With HSE06@PBE, we obtain for ordered Cd0.75Zn0.25S (space group Pm) (ε_biax = +1% in the (001) plane) a calculated minimum direct band gap of 2.186 eV.

Calculations on Sc3Ga2N5 (space group C2/m) (-2.25% biaxial strain in the (001) plane, other dimensions held) with PBEsol yield a calculated minimum direct band gap of 1.344 eV.

Calculations on ordered Al0.75Sc0.25N (space group P-43m) (uniaxial [110] strain of +1.6%) with r2SCAN yield a calculated minimum direct band gap of 4.112 eV.

With TPSS, we obtain for rock-salt LiBr (space group Fm-3m) (at 1 GPa) a calculated minimum direct band gap of 5.351 eV. Experiment gives LiBr (rock salt, Fm-3m) at ambient pressure a band gap of 7.6 eV (mostly low-temperature values).

With PBE0@PBE, we obtain for GaN (gallium nitride) (under an applied pressure of 7.5 GPa) a calculated minimum direct band gap of 3.907 eV. Measurements on GaN (P63mc) at ambient pressure find a band gap of 3.36 eV (bulk).

With HSE06@PBE, we obtain for Ca2PI (space group R-3m) (uniaxial [11-20] strain of -1.2%) a calculated minimum direct band gap of 2.832 eV.

With PBE, we obtain for PbAgOF (space group P4/nmm) a calculated minimum direct band gap of 0.988 eV.

With HSE06, we obtain for rhombohedral BaTiO3 (space group R3m) (+1.6% biaxial strain in the (10-10) plane, other dimensions held) a calculated minimum direct band gap of 4.782 eV. Experiment gives unstrained BaTiO3 (P4mm) a smallest direct gap of 3.05 eV (298 K, optical absorption).

Calculations on hexagonal cadmium telluride with HSE06@PBE yield a calculated minimum direct band gap of 1.505 eV. Experimentally, CdTe (P63mc) has a band gap of 1.47 eV (film, UV-Vis absorption).

Calculations on NaY3S3TeSe (space group P-6) with HSE06@PBE yield a calculated minimum direct band gap of 2.160 eV.

Calculations on ordered SnS0.5Se0.25Te0.25 (space group Pm) with PBE0@PBE yield a calculated minimum direct band gap of 1.819 eV.

Calculations on Ga5AlN6 (space group P31m) (+4.5% biaxial strain in the (0001) plane) with PBE yield a calculated minimum direct band gap of 1.703 eV.

With LAK, we obtain for Li2P3 (space group C2/m) a calculated minimum direct band gap of 1.369 eV.

With r2SCAN+rVV10, we obtain for rhombohedral BiFeO3 (space group R3c) a calculated minimum direct band gap of 1.923 eV.

With WC, we obtain for cubic perovskite cesium calcium bromide a calculated minimum direct band gap of 4.580 eV.

Calculations on In4BP5 (space group Cm) (-1% biaxial strain in the (001) plane) with PBE yield a calculated minimum direct band gap of 0.542 eV.